When ilmenite-type LiTaO3 is calculated with SevenNet-0+D3(BJ) (machine-learned potential), the volume is 11 Å³/atom. In experiments on LiTaO3 (R3c), the volume is 10.57 Å³/atom (293 K, diffraction).
When TaP (space group No. 187) (at a pressure of 2.5 GPa) is calculated with GGA-PBEsol, the volume is 15 Å³/atom.
When a 2D sheet of ordered HfS1.5Se0.5 is calculated with r²SCAN, the ionization potential is 6.3 eV.
We ran GGA-PBEsol on ordered Zr0.5Ti0.5N (space group No. 166) (ε_[11-20] = -2.4%, uniaxial) and found that its density of states within about 0.2 eV of the Fermi level is 0.387 states/eV per atom.
We ran GGA-PBEsol on TaMo2CuAl7 (space group No. 8) and found that its calculated band gap is 0.0 eV.
We ran GGA-PBEsol on ZrV3N4 (space group Pm-3m) and found that its formation energy is -1.2 eV/atom.
We ran GGA-PBEsol on Ga2AlPAs2 (space group No. 8) and found that its hole mass (harmonic mean over directions) is 0.190 m_e.
When LaYAl2O6 (space group No. 155) (-1.5% biaxial (0001) strain at constant perpendicular cell length) is calculated with GGA-PBE, the hole mass (harmonic mean over directions) is 1.664 m_e, the energy relative to the unstrained cell is 8.012 meV/atom and the mean in-plane stress, positive in tension is -7.758 GPa.